Simulation summary

Q: What does r²SCAN give for cubic perovskite caesium calcium chloride?
A: The lattice constant a is 5.406 Å.
When it is measured, a = 5.396 Å (perovskite).

Task: estimate the optB86b-vdW result for rhombohedral NaInSe₂ (space group R3̄m, #166).
Answer: lattice constant a 4.004 Å and unit-cell parameter c 20.905 Å
In experiments on it, a = 3.972, c = 20.89 Å (diffraction).

Task: estimate the HISS result for FeSi-type osmium monosilicide (structure relaxed at the r²SCAN level).
Answer: computed smallest direct gap 1.49 eV
As measured, it has a band gap of 0.34 eV (direct).

Q: What does LAK give for B11 ZrAg (space group P4/nmm, #129)?
A: The V/N is 21.4 Å³/atom.
Experimentally, it has a volume of 19.85 Å³/atom (diffraction).

Task: estimate the AM05 result for tetragonal Li₂PbGeS₄ (space group I4̄2m, #121).
Answer: computed band gap 2.22 eV
As measured, Li2PbGeS4 (I-42m) has a band gap of 2.41 eV.

Task: estimate the AM05 result for orthorhombic dibarium silicate (space group Pnma, #62).
Answer: V/N 15.9 Å³/atom
Experimentally, Ba2SiO4 (Pnma) has a volume of 15.84 Å³/atom (diffraction).

Task: estimate the r²SCAN result for ScPd (space group Pm-3m).
Answer: E_form -0.91 eV/atom
As measured, it has a formation enthalpy of -179 kJ/mol.

Task: estimate the r²SCANh result for RbBi2 (space group Fd-3m).
Answer: E_form -0.35 eV/atom

Task: estimate the HSE result for wurtzite-derived Zn₂PN₃.
Answer: V/N 10.5 Å³/atom

Task: estimate the r²SCAN+rVV10 result for fayalite (iron(II) orthosilicate).
Answer: site-resolved spin magnetic moment of Fe 3.41 μ_B
Experimentally, it has an ordered moment of 4.4 μB (single crystal, for Fe, single-crystal neutron diffraction).

Q: What does revPBE+D3 give for cubic LiCu₃TiS₄ (space group P4̄3m, #215)?
A: The lattice constant a is 5.353 Å.
When it is measured, a = 5.506 Å (single crystal, 293 K, single-crystal X-ray diffraction).

Q: What does r²SCAN0 give for tetragonal manganese distannide (MnSn₂) (space group I4/mcm, #140)?
A: The lattice constant a is 6.957 Å and the unit-cell parameter c is 5.531 Å.
Experimentally, it has a = 6.659 Å (CuAl2 (C16) type, X-ray diffraction).

Task: estimate the GGA-PBE result for TaNi3 (space group P21/m).
Answer: E_form -0.37 eV/atom

Task: estimate the revPBE result for Nb (space group Im-3m).
Answer: lattice constant a 3.323 Å
When it is measured, a = 3.294 Å (bcc, 293 K, X-ray diffraction).

Q: What does rev-vdW-DF2 give for monoclinic tin hexathiohypodiphosphate (Sn₂P₂S₆) (space group Pc, #7)?
A: The lattice constant a is 6.578 Å, the lattice constant b is 7.466 Å, the unit-cell parameter c is 11.293 Å and the unit cell parameter beta is 124.19 degrees.
In experiments on it, a = 6.529, b = 7.485, c = 11.317 Å (on the paper's own axes).

Q: What does B3LYP give for B2 TiRu?
A: The V/N is 14.7 Å³/atom.
When TiRu (Pm-3m) is measured, the volume is 14.42 Å³/atom (diffraction).